First-principles data

1. FeSe (P63/mmc), (10-10)-oriented surface, 9.7 Å thick film: PBEsol work function 5.0 eV; vs measured: FeSe (P4/nmm): work function = 5.05 eV (on the (001) face, by laser photoemission, on a cleaved crystal)
2. Ba2PdO3, (100) film, about 10 Å thick: PBE work function 2.5 eV